DFT results

TASK predicts that CdLi2SiTe4 (#121) (remark: doubtful) has a harmonic average of the effective mass of holes over crystal directions of 1.043 m₀.
HSE predicts that Li3NbS2Se2 (Cmm2) (+0.8% biaxial strain in the (100) plane) (remark: doubtful) has a harmonic average of the effective mass of holes over crystal directions of 1.780 m₀.
SCAN predicts that MgSc2HfO6 (#146) (remark: doubtful) has a harmonic average of the effective mass of holes over crystal directions of 2.675 m₀.
DFT-LDA predicts that krypton (#194) (at 1.5 GPa) has a harmonic average of the effective mass of holes over crystal directions of 1.215 m₀.
SCAN predicts that layered perovskite strontium orthotitanate (+1.5% shear strain between [110] and [001]) (remark: doubtful) has a harmonic average of the effective mass of holes over crystal directions of 1.500 m₀.
r²SCAN+D3(BJ) predicts that MgSn5O6 (#99) (+2% biaxial strain in the (001) plane, other dimensions held) has a harmonic average of the effective mass of holes over crystal directions of 1.451 m₀, a strain energy Es of 7.673 meV atom⁻¹ and a ⟨σ∥⟩ (tension positive) of 3.709 GPa.
r²SCAN predicts that WTeO6 (#147) (remark: doubtful: two programs disagree under PBEsol) has a harmonic average of the effective mass of holes over crystal directions of 6.786 m₀.
GGA-PBEsol predicts that BaLa2SnO6 (#148) has a harmonic average of the effective mass of holes over crystal directions of 1.123 m₀, a VRH shear modulus G of 39.67 GPa, an isotropic Young's modulus in the Voigt–Reuss–Hill (VRH) scheme of 103.7 GPa, an elastic tensor component C11 of 190.7 GPa and an elastic tensor component C12 of 94.59 GPa.
GGA-PBEsol gives CaCdOS (#186) (+1.5% uniaxial strain along [0001], other dimensions held) a harmonic average of the effective mass of holes over crystal directions of 0.491 m₀, a strain energy Es of 1.348 meV atom⁻¹ and a uniaxial tensile stress (negative in compression) of 1.591 GPa.
HSE gives ordered Sn1.5Si1.5N4 (#5) (+0.5% uniaxial strain along [001]) (remark: doubtful) a harmonic average of the effective mass of holes over crystal directions of 1.492 m₀.
GGA-PBEsol predicts that YSiO (#166) has a harmonic average of the effective mass of holes over crystal directions of 0.709 m₀, a VRH shear modulus G of 69.41 GPa, an isotropic Young's modulus in the Voigt–Reuss–Hill (VRH) scheme of 173.0 GPa, an elastic tensor component C11 of 212.4 GPa and an elastic tensor component C12 of 86.67 GPa.
DFT-LDA predicts that CF5NS2 (#2) (-1% biaxial strain in the (100) plane) (remark: doubtful) has a harmonic average of the effective mass of holes over crystal directions of 6.411 m₀.
HSE predicts that Cs2K3AuO2Te (#115) (on the lattice of K3Rb2AuO2Te) (remark: doubtful) has a harmonic average of the effective mass of holes over crystal directions of 1.528 m₀.
GGA-PBEsol gives Sc3GaAl2N6 (Cm) (+1.6% uniaxial strain along [001], other dimensions held) a harmonic average of the effective mass of holes over crystal directions of 0.571 m₀, a strain energy Es of 2.803 meV atom⁻¹ and a uniaxial tensile stress (negative in compression) of 4.868 GPa.
GGA-PBEsol predicts that CaBiAsO6 (#149) has a harmonic average of the effective mass of holes over crystal directions of 3.756 m₀.
r²SCAN predicts that CsMg4SbBi2 (#123) has a harmonic average of the effective mass of holes over crystal directions of 0.326 m₀, a VRH shear modulus G of 15.91 GPa, an isotropic Young's modulus in the Voigt–Reuss–Hill (VRH) scheme of 38.83 GPa, an elastic tensor component C11 of 61.66 GPa and an elastic tensor component C12 of 9.12 GPa.
GLLB-SC gives ordered AlP0.5Sb0.5 (#122) (-1.6% uniaxial strain along [100]) a harmonic average of the effective mass of holes over crystal directions of 0.346 m₀.
r²SCAN predicts that LiBa4TaNb2O12 (#139) (remark: doubtful) has a harmonic average of the effective mass of holes over crystal directions of 1.658 m₀.
HSE gives C10H8I2N2Pd (C2/c) (remark: doubtful) a harmonic average of the effective mass of holes over crystal directions of 3.328 m₀.
BEEF-vdW gives ordered Al0.25Ga0.75Te0.25Se0.25S0.5 (#1) (P1 order with 50% unlike pairs) (remark: doubtful) a harmonic average of the effective mass of holes over crystal directions of 0.301 m₀.
rVV10 gives C12H16CdN2S8 (C2/m) (remark: doubtful) a harmonic average of the effective mass of holes over crystal directions of 2.506 m₀.
optB88-vdW predicts that ordered Cs1.5Rb0.5S (#115) has a harmonic average of the effective mass of holes over crystal directions of 2.079 m₀.
GGA-PBEsol predicts that ScIn2Al2As5 (R3m) has a harmonic average of the effective mass of holes over crystal directions of 0.168 m₀.
TASK predicts that KTlMnSnI6 (R3) has a harmonic average of the effective mass of holes over crystal directions of 0.516 m₀ and a largest on-site spin moment of 4.530 μ_B.
GGA-PBEsol gives ordered Mg0.4Cd0.6S0.6Se0.4 (#44) (+0.5% uniaxial strain along [001]) a harmonic average of the effective mass of holes over crystal directions of 0.429 m₀, a strain energy Es of 0.041 meV atom⁻¹ and a uniaxial tensile stress (negative in compression) of 0.121 GPa.
GGA-PBEsol gives In3Ga4BN8 (P3m1) a harmonic average of the effective mass of holes over crystal directions of 0.305 m₀.
HSE06+D3 predicts that C24H14N2O2Se2 (#14) (remark: doubtful: two programs disagree under rVV10) has a harmonic average of the effective mass of holes over crystal directions of 4.319 m₀.
r²SCAN predicts that zirconium trisulfide (#11) (+2.25% shear strain between [001] and [010]) has a harmonic average of the effective mass of holes over crystal directions of 0.735 m₀. Measurements on unstrained ZrS3 (P21/m) find a hole mass of 0.49 m_e (along a, nano-ARPES).
DFT-LDA gives ordered Mg0.4Zn0.6S0.8Se0.2 (#44) a harmonic average of the effective mass of holes over crystal directions of 0.478 m₀.
DFT-LDA gives Mg3Pb3Se2Te4 (#156) a harmonic average of the effective mass of holes over crystal directions of 0.713 m₀.
GFN1-xTB (tight binding) predicts that 6H-silicon carbide (+3.6% shear strain between [11-20] and [1-100]) has a harmonic average of the effective mass of holes over crystal directions of 0.993 m₀, a strain energy Es of 6.247 meV atom⁻¹ and a σ_shear of 4.924 GPa. In experiments on SiC (6H, P63mc), the hole mass is 1 m_e (p-type, Hall measurements).
rev-vdW-DF2 gives ZrSe2O6 (P-3m1) (+3% biaxial strain in the (0001) plane) a harmonic average of the effective mass of holes over crystal directions of 2.111 m₀, a strain energy Es of 14.79 meV atom⁻¹ and a ⟨σ∥⟩ (tension positive) of 5.070 GPa.